Simulation summary

We ran r²SCAN on the (111) surface of Zr2TaGa (space group Fm-3m) and found that its E_surf is 1.83 J/m2. When monoclinic Mg₃FeSi₄O₁₂ (space group #6) is calculated with r2SCAN+U (remark: the magnetic order is undecided), the largest atom-resolved magnetic moment is 3.44 μ_B, the net magnetization is 0.00 T and the magnetic energy difference ΔE = E_other − EFM (lowest-energy other order) is 0.0 meV per magnetic atom. We ran strained cells' stresses (r2SCAN+rVV10) on hexagonal LiGa₂SbSe₂ (space group #186) (temperature: 300, carriers: electrons, doping: 19) and found that its longitudinal elastic modulus (AMSET input) is 77 GPa. When Bi7As9O24 (space group P1) is calculated with r2SCANh, the computed energy band gap is 3.75 eV. We ran r²SCAN on Ti3VC4 (space group Cmmm) and found that its ρ_calc is 5.14 g cm⁻³, its decomposition energy (negative if stable) is 14 meV per atom, its cohesive energy per atom is 7.02 eV/atom and its density of states at the Fermi level is 0.29 per eV per atom. We ran r²SCAN on triclinic Li₂WO₄ (space group #2) and found that its net spin moment is 0.00 Bohr magnetons per atom. When monoclinic Y₇ScO₁₂ (space group #15) is calculated with HSE06, the computed energy band gap is 5.54 eV. When monoclinic Ga₃₁ZrO₄₈ (space group #8) is calculated with r²SCAN (remark: with most of the surface rearranged), the area-weighted mean surface energy from the Wulff construction is 0.81 J/m2, the percentage of total facet area from the dominant form in the equilibrium morphology is 55 %, the Wulff shape flatness is 1.63, the elongation of the equilibrium crystal shape is 1 and the formation energy at a particle size of 5 nm is -2.020 eV/atom. We ran r²SCAN on hexagonal Sc₆FePd₂(213̄0) (space group #189) and found that its E_surf is 1.25 J/m2. When tetragonal Ca₇AgW₈O₃₂ (space group #81) is calculated with r2SCAN+U+rVV10 (remark: the magnetic order is undecided), the net spin moment is 0.02 Bohr magnetons per atom. We ran HSE06 on orthorhombic YB₃O₆ (space group #72) and found that its volume per atom is 9.8 A^3/atom. When trigonal KLiMg₁₁O₁₀F₄(0001) (space group #164) is calculated with r²SCAN, the ionization energy is 1.85 eV. When monoclinic Cu₆Sn₅ (space group #15) is calculated with r²SCAN, the compression modulus is 94 GPa. When it is measured, the bulk modulus is 84.4 GPa (ultrasonic pulse-echo). When cubic MgIn₂S₄ (space group #227) is calculated with r2SCAN+rVV10, the heat of formation is -1.06 eV/atom. When hcp Cd(101̄3) is calculated with r2SCAN+rVV10, the E_surf is 0.74 J/m2. Experiment gives Cd (phase not stated) a mean surface energy of 0.675 J/m² (563 to 573 K). When orthorhombic ZrMnAl(100) (space group #63) is calculated with r²SCAN, the E_surf is 1.91 J/m2. When monoclinic InSiO₃ (space group #15) is calculated with r²SCAN, the heat of formation is -2.32 eV/atom. We ran r2SCAN+U on Ti9W2O24 (space group P21) and found that its compression modulus is 168 GPa. We ran r²SCAN on H at an interstitial site in orthorhombic Mg₂Pt₅Ge (space group #55) and found that its binding energy for single-H insertion is -0.59 eV, its relaxation volume Ω_rel of an interstitial hydrogen atom is 4.8 Å3 and its change in total magnetic moment of the cell on adding one H atom is 0.00 μ_B. When Ge2TeSe (space group P63mc) is calculated with r²SCAN, the volume per atom is 27.3 A^3/atom. We ran r2SCAN+rVV10 on orthorhombic CsZr₄N₅ (space group #65) and found that its net spin moment is 0.00 Bohr magnetons per atom. We ran HSEsol on KBiO2 (space group C2/c) and found that its computed energy band gap is 2.66 eV. We ran r²SCAN on orthorhombic Co₂H (space group #60) and found that its ρ_calc is 8.51 g cm⁻³, its decomposition energy (negative if stable) is 65 meV per atom, its cohesive energy per atom is 3.86 eV/atom and its density of states at the Fermi level is 0.50 per eV per atom. When cubic FeCoNiGa(110) (space group #216) (slab: large) is calculated with RPBE, the DFT-RPBE adsorption energy E_ads of C is 1.76 eV, the DFT-RPBE adsorption energy E_ads of O is 0.03 eV and the RPBE adsorption energy difference E_ads(C) − E_ads(O) is 1.73 eV. We ran r2SCAN+rVV10 on triclinic BeHPO₄·H₂O (space group #1) and found that its compression modulus is 29 GPa. We ran r²SCAN on monoclinic Cd₁₂As₇Te₂ (space group #12) and found that its net spin moment is 0.00 Bohr magnetons per atom. When orthorhombic Cu₃Sb (space group #63) is calculated with r²SCAN, the shear modulus μ is 31 GPa and the Young's modulus is 84 GPa. When monoclinic LiNiTi(PO₄)₂ (space group #11) is calculated with r2SCAN+U, the largest atom-resolved magnetic moment is 1.70 μ_B, the net magnetization is 0.00 T and the magnetic energy difference ΔE = E_other − EFM (lowest-energy other order) is -18.6 meV per magnetic atom. When CuAlI4 (space group P-42c) is calculated with r2SCAN+rVV10, the compression modulus is 16 GPa. We ran HSE06 (on a learned potential's structures, which DFT didn't relax again where its forces were small, with any size correction from that potential's own relaxations, and in HSE06's lattice) on tetragonal LiGaO₂ (space group #122) (ion: H, by: interstitial, directions: 3) and found that its HSE06 3D percolation barrier for interstitial H migration is 0.35 eV. When monoclinic GeSi₂O₆ (space group #5) is calculated with HSE06, the computed energy band gap is 6.81 eV. We ran HSE06 on LiCu2TaTe4 (space group P-42m) and found that its computed minimum direct energy gap is 2.08 eV and its bandgap calculated with spin–orbit coupling (SOC) is 1.59 eV.